Simulation summary

Formula & Space group & System & experimental value & Theory & Result \\
\hline
Sr$_{10}$(AsO$_4$)$_6$(O$_2$) & P$\bar{3}$, trigonal & - & - & r2SCAN meta-GGA & bulk modulus 76 GPa \\
Se$_8$S & P1, triclinic & temperature: 600, bands: hse06, carriers: holes, doping: 19 & - & strained cells' levels (r2SCAN, without spin-orbit coupling) & holes' deformation potential 1.6 eV \\
LuYSbS & R3m & - & - & rev-vdW-DF2 & net moment 0.00 μB/atom \\
MnV2F6 & C2/m & - & - & r2SCAN+U & density 3.83 g/cm³; energy above competing phases 39 meV/atom \\
MgNiO$_2$ (magnesium nickel oxide) & R$\bar{3}$m, rhombohedral & temperature: 300 & - & Boltzmann equation in r2SCAN+U & mean width of the phonons, as a share of their frequency, at 300 K by the Boltzmann equation in r2SCAN+U 1.08 %; share of the lattice thermal conductivity that is tunnelling between modes at 300 K by the Boltzmann equation in r2SCAN+U 1.04 % \\
SbAs$_9$Cl$_{26}$ & P1, triclinic & - & - & HSE06 hybrid DFT & computed least direct gap 2.25 eV \\
KGdS2 & R-3m & - & - & HSE06 hybrid DFT & energy of formation -2.05 eV/atom \\
Rb$_2$Zn$_3$Sn$_2$Sb$_6$ (rubidium zinc tin antimonide) & I$\bar{4}$3m, cubic & temperature: 600, bands: hse06, carriers: holes, doping: 19 & - & perturbation theory (r2SCAN) & electronic permittivity, as AMSET was given it 18.9 \\
ZnAlSbTe & R3m, rhombohedral & - & - & r2SCAN meta-GGA & energy of formation -0.41 eV/atom \\
Sc$_3$Zr$_3$TaN$_8$ (scandium zirconium tantalum nitride) & C2/m, monoclinic & - & - & r2SCAN, for the best-conducting or the mean polarisation & energy of the lowest plasmon for the best-conducting or the mean polarisation 1.78 eV \\
LaY(BO$_3$)$_2$ & P2$_1$/c, monoclinic & temperature: 300 & - & Boltzmann equation in r2SCAN & mean lattice thermal conductivity at 300 K by the Boltzmann equation in r2SCAN 1.70 W/(m K); ratio of the best direction's lattice thermal conductivity to the worst's at 300 K by the Boltzmann equation in r2SCAN 1.21; mean width of the phonons, as a share of their frequency, in r2SCAN at 300 K 3.4 %; share of the lattice thermal conductivity that is tunnelling between modes at 300 K by the Boltzmann equation in r2SCAN 29.88 % \\
CdTiO3 & Pmc21 & - & CdTiO3 (orthorhombic, Pnma): density 6.5 g/cm³ (298 K); CdTiO3 (Pnma): band gap 2.8 eV (powder, diffuse reflectance) & r2SCANh & computed least direct gap 3.71 eV; computed band gap with spin-orbit coupling 3.70 eV; density 6.33 g/cm³; energy above competing phases 27 meV/atom \\